DFT results

## Al3GaB2As6 (space group P3m1), Si-on-As substitution (site 3 of 6), 1-in-24 replacement
DSH results
remark: doubtful
net spin magnetic moment per cell: 0.000 μB
maximum local spin moment: 0.000 μB

## L12 SnNi3 (space group Pm-3m), Ta-on-Sn substitution, 1-in-8 replacement
r2SCAN meta-GGA results
substitution energy: -1.0 eV

## Bi2MgBa (space group P4/nmm), (100)-oriented surface, film 7.0 angstroms in thickness
DFT (PBEsol) results
mean nearest-neighbor separation: 3.112 Å
vertical distance between the film's topmost and bottommost nuclei: 5.124 Å
shortest interatomic distance: 2.778 Å

## Co3Y2Ge (space group P6_3/mmc), neutral Y-site vacancy, 36-atom host supercell, chemical potentials taken from the elemental phases
DFT (PBEsol) results
remark: doubtful: the cells may be in different spin or electronic states, so their differences needn't come from the stated change
defect formation enthalpy ΔH_f: 1.7 eV

## Sn4AgCo2 (space group R-3m), (10-11)-oriented surface, film 10.7 angstroms in thickness
HSE06 hybrid DFT results
N(E) within ~0.2 eV of E_F: 0.505 states/eV per atom

## Ag5Pt (space group P-62m), (10-10)-oriented surface, film 8.5 angstroms in thickness
BEEF-vdW results
remark: doubtful: it includes the strain energy of another functional's geometry
surface energy σ: 0.9 J m-2

## MoWS3Se (space group Imm2), neutral Mo-site vacancy (site 2 of 2), cell size N_atoms = 24
r2SCAN+D3(BJ) results
average outward movement of the atoms coordinating the defect site: 0.016 Å
largest host-atom relaxation distance: 0.055 Å

## Co4FeMn5 (space group P4/mmm)
DFT (PBEsol) results
net magnetization: 1.9 μ_B/atom

## Mo2TiSi5Ge (space group C2)
DFT-LDA results
theoretical band gap: 0.0 eV

## GdCsTe4 (space group P4/nbm)
DFT (PBEsol) results
atomic volume: 36 Å³ per atom

## Cu2Ni3Co2 (space group I4mm), neutral Co-site vacancy (next to 4 Co and 8 Ni), 35-atom host supercell, chemical potentials taken from the elemental phases
r2SCAN meta-GGA results
defect formation enthalpy ΔH_f: 1.8 eV

## CrW2 (space group I4/mmm), (001)-oriented surface, film 13.7 angstroms in thickness
HSE06 hybrid DFT results
remark: doubtful: it includes the strain energy of another functional's geometry
surface energy σ: 4.5 J m-2

## Cs2GeSeTe (space group P2_1/m), (010)-oriented surface, film 8.8 angstroms in thickness
r2SCAN meta-GGA results
CBM depth below vacuum: 2.1 eV

## ZrCuGa (space group Pnma), (100) surface, 6.5 Å film
HISS results
remark: doubtful: it includes the strain energy of another functional's geometry
surface energy σ: 2.2 J m-2

## Fe6CrMo2Mn3 (space group Immm)
DFT (PBEsol) results
atomic volume: 12 Å³ per atom

## kagome-staircase nickel orthovanadate, Pt-on-Ni substitution (site 2 of 2), 1-in-6 replacement
SOGGA11 results
remark: doubtful: it includes the strain energy of another functional's geometry
substitution energy: 2.5 eV

## RuCuNiPt (space group Imm2)
DFT (PBEsol) results
aggregate shear-wave velocity V_S: 2.527 km/s
Θ_D (elastic): 362.7 K

## MgInF5 (space group C2/c), neutral F vacancy (site 1 of 3), 28-atom cell
r2SCAN meta-GGA results
average outward movement of the atoms coordinating the defect site: 0.031 Å
largest host-atom relaxation distance: 0.280 Å

## CuBS2 (space group I-42d), Au-on-B substitution, 1-in-8 replacement
r2SCAN+rVV10 results
remark: doubtful: the moment doesn't fit the electron count, so bands are partly filled on this k-mesh
theoretical widest band gap in the vicinity of the Fermi level: 1.918 eV
theoretical highest occupied to lowest unoccupied eigenvalue gap: 0.000 eV
expt.: undoped CuBS2 (I-42d): band gap 3.61 eV (powder, UV-Vis diffuse reflectance)

## Fe4CoSi (space group P4/mmm), (101) surface, 10.6 Å film
DFT (PBEsol) results
net magnetization: 1.7 μ_B/atom

## Pt4NiAg (space group P4/mmm), (110) surface, 7.8 Å film
HSE03 results
remark: doubtful
electron work function: 5.1 eV

## ZrSnTe4 (space group P2/m)
DFT-LDA results
formation energy per atom: -0.5 eV atom⁻¹

## YLaSeS (space group R3m), (11-20)-oriented surface, film 4.0 angstroms in thickness
r2SCAN meta-GGA results
surface energy σ: 1.0 J m-2

## Al6MnSi2 (space group P-62m)
SevenNet-0 (machine-learned potential) results
VRH shear modulus G: 14.99 GPa
Young's modulus (Voigt–Reuss–Hill average): 42.10 GPa
elastic stiffness constant C11: 107.6 GPa
elastic stiffness constant C12: 74.40 GPa
elastic stiffness constant C13: 65.43 GPa
elastic stiffness constant C33: 70.49 GPa

## VFe2Pt9 (space group P4/mmm)
DFT (PBEsol) results
lattice parameter along the a axis: 3.863 Å
c-axis lattice parameter: 11.58 Å
theoretical density: 18.43 g/cm3
mean nearest-neighbor separation: 2.718 Å
mean separation ⟨d⟩ between vanadium and its 12 closest neighbors: 2.722 Å

## Zn4Ca2GeSi3 (space group P-4m2)
MS-PBEl results
N(E) within ~0.4 eV of E_F: 0.187 states/eV per atom

## YPd5Sn (space group P4/mmm), neutral Y-on-Sn antisite, 28-atom cell
DFT (PBEsol) results
N(E) within ~0.4 eV of E_F: 0.274 states/eV per atom

## GaIn6PAs6 (space group Cm), Sn-on-As substitution (site 2 of 6), 1-in-18 replacement
PET-OMat-S (machine-learned potential) results
substitution energy: 1.2 eV

## Zn4Pt4Sr3 (space group I-42m), neutral interstitial C, cell size N_atoms = 33
BEEF-vdW results
N(E) within ~0.4 eV of E_F: 0.373 states/eV per atom

## PdPt2B (space group Cmcm), (100)-oriented surface, film 5.1 angstroms in thickness
r2SCAN meta-GGA results
electron work function: 5.1 eV

## IrFe3Si4 (space group R3), neutral Si-site vacancy (next to 5 Fe, 2 Ir and 6 Si), cell size N_atoms = 32
HISS results
N(E) within ~0.4 eV of E_F: 0.151 states/eV per atom
spin polarization near the Fermi level: 21.35 %
net spin magnetic moment per cell: 20.65 μB
maximum local spin moment: 2.338 μB

## AlGa2InIrCa (space group Pmma), (001)-oriented surface, film 21.3 angstroms in thickness
optB88-vdW results
electron work function: 3.4 eV